KNaSnF6 (Pna21): theory against experiment

Volume: calculated: r2SCAN 15.86 Å³/atom | lab: 15.98 Å³/atom (diffraction)